Calculated properties

## Sn4S3Se5 (space group P1), P substituting for S (site 3 of 3), 1 in 6
PBE+D3(BJ) results
length of lattice vector a: 3.811 Å
unit-cell parameter b: 6.605 Å
length of lattice vector c: 11.92 Å
avg. dopant–NN distance (3 neighbors): 2.604 Å
relative change in volume per atom: -2.821 %

## Rb2CdI4 (space group I4/mmm)
DFT (PBEsol) results
orientationally averaged effective hole mass (harmonic average): 1.384 m0

## (001)-oriented cubic CsO4Cl surface, 8.1 Å film
DFT (PBE) results
ionisation energy: 7.06 eV

## monoclinic Hf2ZrSe6 (space group C2/m, monoclinic), sheet, 2 layers
PBE+D3(BJ) results
CBM depth below vacuum: 5.10 eV

## RbLaCl4 (space group R-3m)
DFT (PBE) results
bulk modulus B: 21 GPa

## (111)-oriented L12 Ni3Fe surface, 6.0 Å film
MACE-MPA-0 (machine-learned potential) results
γ_surf: 2.15 J m⁻²

## (110)-oriented thortveitite-type magnesium pyroarsenate surface, 5.2 Å film
PBE+D3 results
CBM depth below vacuum: 4.15 eV

## P2-type sodium cobalt oxide
DFT (PBE) results
length of lattice vector a: 2.924 Å
length of lattice vector c: 10.48 Å

## InBr (space group Cmcm), (010) surface, 12.1 Å film
DFT (PBE) results
calculated band-gap energy: 1.66 eV
lab value: InBr (Cmcm): band gap 2.13 eV (an indirect exciton gap, at 2 K, by wavelength-modulated absorption, on a single crystal)

## monoclinic ZrTiGeSi3 (space group C2, monoclinic)
PET-MAD-S 1.6 (machine-learned potential) results
average volume per atom: 15.8 Å^3/atom

## (110)-oriented tetragonal MgSnP2 surface (space group I-42d, tetragonal), 4.2 Å film
DFT (PBEsol) results
remark: doubtful: it includes the strain energy of another functional's geometry
γ_surf: 0.68 J m⁻²

## trigonal In3AlGa2N6 (space group P31m, trigonal)
r2SCAN meta-GGA results
average volume per atom: 13.3 Å^3/atom